NiTa$_{2}$ [I4/mmm, #139], on the lattice of Ta2Pt; vdW-DF-C09; computed band gap E$_{g}$: 0.00 eV; vs observed: unstrained NiTa2 (C16, I4/mcm): band gap 0 eV (a metal, no gap)
W$_{5}$Ta$_{4}$ [P$\bar{3}$m1, #164]; DFT-r2SCAN; computed band gap E$_{g}$: 0.00 eV
ordered PbS$_{0.2}$Te$_{0.4}$Se$_{0.4}$ [Imm2, #44]; DFT-HSE06; computed band gap E$_{g}$: 0.76 eV
krypton [Fm$\bar{3}$m, #225], at 1.5 GPa; DFT (LDA); computed band gap E$_{g}$: 6.99 eV; vs observed: Kr (solid, Fm-3m) at ambient pressure: band gap 11.7 eV (from Wannier series limit, n=2 and 3 lines, optical exciton series)
Ag$_{2}$CaS$_{2}$ [I4$_{1}$/amd, #141]; DFT-PBEsol; computed band gap E$_{g}$: 1.58 eV
AlCsAsH [P3m1, #156], +2.4% biaxial strain in the (0001) plane, other dimensions held; DFT-HSE06; computed band gap E$_{g}$: 2.35 eV
Hf$_{3}$PO [Cmcm, #63]; DFT-HSE06; computed band gap E$_{g}$: 0.00 eV
CaSe [P63/mmc]; GW (G0W0@HSE06); computed band gap E$_{g}$: 3.37 eV; vs observed: CaSe (phase not stated): band gap 3.85 eV (2 K, indirect, X-Γ)
BiInSe$_{2}$ [Cm, #8]; DFT-PBEsol; computed band gap E$_{g}$: 0.00 eV
Ti5Cd3 [Cmmm]; DFT-HSE06; computed band gap E$_{g}$: 0.00 eV
CdCu$_{2}$SiS$_{4}$ [Ama2, #40]; DFT-r2SCAN; computed band gap E$_{g}$: 0.00 eV; vs observed: CdCu2SiS4 (wurtz-stannite, Pmn21): band gap 2.45 eV (300 K, indirect)
CuIr [Pm$\bar{3}$m, #221]; HSEsol; computed band gap E$_{g}$: 0.00 eV
beta-manganese pyrovanadate, -0.8% biaxial strain in the (001) plane; MN15; computed band gap E$_{g}$: 4.48 eV; vs observed: unstrained Mn2V2O7 (beta, monoclinic thortveitite-like, C2/m): band gap 1.75 eV (powder, UV-vis diffuse reflectance)
C$_{16}$H$_{11}$ClO [P1, #1]; DFT (LDA); computed band gap E$_{g}$: 2.10 eV
CdLi$_{2}$GeSe$_{2}$Te$_{2}$ [Ama2, #40]; DFT-r2SCAN; computed band gap E$_{g}$: 0.00 eV
Ga$_{2}$Au$_{3}$ [P$\bar{3}$m1, #164]; DFT-HSE06; computed band gap E$_{g}$: 0.00 eV
TaP [I41md], +0.8% uniaxial strain along [110]; DFT-HSE06; computed band gap E$_{g}$: 0.00 eV; vs observed: unstrained TaP (I41md): band gap 0 eV (metallic, no gap)
AlNi$_{4}$Hf$_{2}$Mg [P$\bar{3}$m1, #164], +1% biaxial strain in the (10-10) plane; M06-SX; computed band gap E$_{g}$: 0.00 eV
SnAlRu$_{3}$Y [P6/mmm, #191]; DFT-HSE06; computed band gap E$_{g}$: 0.00 eV
C$_{2}$Cl$_{4}$N$_{3}$P [Cmcm, #63]; PBEsol+D3; computed band gap E$_{g}$: 3.70 eV
Zr$_{6}$Ag$_{7}$F$_{31}$ [R$\bar{3}$, #148]; DFT-r2SCAN; computed band gap E$_{g}$: 3.28 eV
C2H8ClN5O [P-1], -4.5% uniaxial strain along [001]; r²SCAN+D4; computed band gap E$_{g}$: 4.76 eV
Mn$_{2}$Ag$_{2}$MgO$_{6}$ [R$\bar{3}$, #148]; MVS; computed band gap E$_{g}$: 1.33 eV
Ag2Au6BiSb [C2]; DFT-PBEsol; computed band gap E$_{g}$: 0.00 eV
Li$_{2}$SiTe$_{3}$ [Imm2, #44]; MS-B86bl; computed band gap E$_{g}$: 0.41 eV
HfZn$_{2}$Se$_{4}$ [I$\bar{4}$2m, #121]; DFT-HSE06; computed band gap E$_{g}$: 2.39 eV
SnMg [Pm$\bar{3}$m, #221]; PBEsol+U; computed band gap E$_{g}$: 0.00 eV
ordered Sc$_{0.25}$Al$_{0.75}$N [R3m, #160], -0.75% biaxial strain in the (11-20) plane; mBJ; computed band gap E$_{g}$: 4.22 eV
sulfur [C2/c, #15], at 3 GPa; LC-ωPBE; computed band gap E$_{g}$: 7.15 eV; vs observed: S (Fddd) at ambient pressure: band gap 2.65 eV (298 K)
Cs$_{2}$N$_{3}$I [P4/mbm, #127], on the lattice of Cs2N3Br; DFT-HSE06; computed band gap E$_{g}$: 5.18 eV
Li$_{2}$CdSiTe$_{4}$ [I$\bar{4}$2m, #121]; r²SCANh; computed band gap E$_{g}$: 2.13 eV
Sn$_{3}$Pd$_{2}$Ni$_{6}$Sb [Pmm2, #25], -0.5% uniaxial strain along [001]; optB88-vdW; computed band gap E$_{g}$: 0.00 eV